Crystal & Symmetry & System & Method & Remark & Result & expt. \\
\hline
Zr3Sn & P63/mmc & - & DFT-r2SCAN & - & softest optical mode frequency at q = 0 (negative if unstable) 48.10 1/cm & - \\
orthorhombic SrO$_2$ & Cmcm & - & GAM & - & V/N 18.0 Å3/atom & SrO2 (I4/mmm): volume = 13.76 Å³/atom (diffraction) \\
monoclinic ordered Ga$_{0.25}$Al$_{0.75}$P$_{0.75}$As$_{0.25}$ & Pm & - & GW (G0W0@HSE06) & - & theoretical E$_g$^dir 2.627 eV & - \\
BaTa2P2 & I4/mmm & - & DFT-PBEsol & - & E$_{form}$ -0.82 eV per atom & - \\
tetragonal ordered RuRh$_2$In$_{2.5}$Ga$_{0.5}$ & I4mm & uniaxial strain ∥ [110]: +3% & PET-MAD-S 1.6 (machine-learned potential) & without LO-TO splitting & top zone-centre optical mode 227 1/cm & - \\
Li6AsO5I & F-43m & - & DFT-r2SCAN & - & V/N 12.0 Å3/atom & - \\
orthorhombic ordered In$_{0.75}$Ga$_{0.25}$P$_{0.5}$As$_{0.5}$ & Amm2 & +1.12% [100]/[010] shear strain & RS-DDH & - & theoretical energy gap 0.60 eV & - \\
GeC & P-6m2 & - & MS-PBEl & - & mean density of states in a window of roughly ±0.2 eV centred on E$_F$ 0.355 states/eV per atom; average Fermi velocity 10.37 10⁵ m/s; structural energy difference relative to the R3m form 1230 meV atom⁻¹ & - \\